Within HSE06+D3(BJ), Sb$_4$Te$_3$ in No. 166 is found to have a calculated highest occupied to lowest unoccupied eigenvalue gap of 0.090 eV. ordered AlAs$_{0.375}$Sb$_{0.625}$ in No. 6 was studied in DFT-PBEsol, where its calculated widest gap in the density of states around E$_F$ equals 0.719 eV and its calculated highest occupied to lowest unoccupied eigenvalue gap equals 0.719 eV. the (001) LiO$_2$ surface in No. 61 (7.4 Å film) was studied in DFT-r2SCAN, where its VBM depth below vacuum equals 5.33 eV. Within DFT-HSE06, Rh$_3$NiAl$_6$ in No. 156 is found to have a calculated energy band gap of 0.00 eV. The (11-20) surface of ScAgTe2 in R3m (8.4 Å film) was studied in DFT-PBEsol, where its calculated minimum direct energy gap equals 0.974 eV. A substitutional oxygen impurity at the nitrogen site in La$_3$ZnN in No. 167 (1 in 6) was studied in DFT-PBEsol, where its N(E) within ~0.4 eV of E$_F$ equals 0.734 states/eV per atom. Hf$_2$GaN in No. 160 was studied in DFT-PBEsol, where its formation energy from the elements equals -1.20 eV/atom. Within DFT-r2SCAN, a substitutional gold impurity at the silver site (site 2 of 4) in AgAl in No. 42 (1 in 12) is found to have a substitution energy E$_{sub}$ of -0.70 eV. Y2Ni4SnGe3 in P-4m2 was studied in DFT-HSE06, where its N(E) within ~0.4 eV of E$_F$ equals 0.391 states/eV per atom. Within DFT-r2SCAN, a substitutional calcium impurity at the strontium site (3-fold site) in Sr$_5$Pt$_2$Sn in No. 140 (10% Ca) is found to have a N(E) within ~0.4 eV of E$_F$ of 0.530 states/eV per atom. Within HISS, a neutral missing gold atom in HfAuCu$_4$ in No. 216 (24-atom cell) is found to have a N(E) within ~0.4 eV of E$_F$ of 0.348 states/eV per atom. Within SevenNet-l3i5+D3(BJ) (machine-learned potential), ordered Sc$_2$Te$_{2.5}$Se$_{0.5}$ in No. 5 is found to have a S-wave velocity of the polycrystalline material of 1.844 km s⁻¹ and a θ$_D$ from elastic constants of 202.8 K. A substitutional scandium impurity at the tantalum site in Ta$_3$Ni in No. 223 (1 in 24) was studied in WC (remark: doubtful: it includes the strain energy of another functional's geometry), where its substitution energy E$_{sub}$ equals 0.08 eV. A substitutional germanium impurity at the boron site in Ca$_3$BPO$_3$ in No. 194 (1 in 6) was studied in AM05, where its net spin magnetization integrated over the cell equals 1 μB and its maximum spin magnetic moment on a single atom equals 0.256 μB. Within TM, the (11-20) Be$_2$Hf surface in No. 191 (11.3 Å film) is found to have a specific surface energy of 3.01 J m⁻². Within vdW-DF, the (100) Pt$_5$Ni$_4$ surface in No. 12 (8.0 Å film) is found to have a work function φ of 4.49 eV. H substituting for O (5-fold site) in orthorhombic CaTiO3 in Pnma (1 in 24) was studied in DFT-r2SCAN, where its calculated widest gap in the density of states around E$_F$ equals 2.977 eV and its calculated highest occupied to lowest unoccupied eigenvalue gap equals 0.000 eV. When undoped CaTiO3 (Pnma) is measured, the band gap is 3.2 eV (powder, 295 K, UV-vis absorption). Within DFT (LDA), Rh$_3$Ni in No. 221 is found to have a magnetic moment of 0.40 μB per atom. Within DFT-PBEsol, a (0001) surface slab of Co$_2$Se$_3$ (about 10 Å thick, with Cr for the outermost Co) is found to have a calculated energy band gap of 0.00 eV. the (100) orthorhombic GdNiO$_3$ surface (8.2 Å film) was studied in DFT-r2SCAN, where its calculated energy band gap equals 0.00 eV. Within DFT-PBEsol, Cd2HgTe3 in Cmc21 is found to have a formation energy from the elements of -0.29 eV/atom. Within DFT-PBEsol, Au$_2$Ag$_2$Ga in No. 15 is found to have a V/N of 16.6 Å3/atom. Within DFT-HSE06, Na substituting for Cu in CuBS2 in I-42d (1 in 10) (remark: doubtful: it includes the strain energy of another functional's geometry) is found to have a substitution energy E$_{sub}$ of -0.39 eV. Within PET-MAD-S 1.6 (machine-learned potential), a neutral missing copper atom in θ-Al$_2$Cu (24-atom cell, Al-rich) is found to have an energy of formation of 0.67 eV.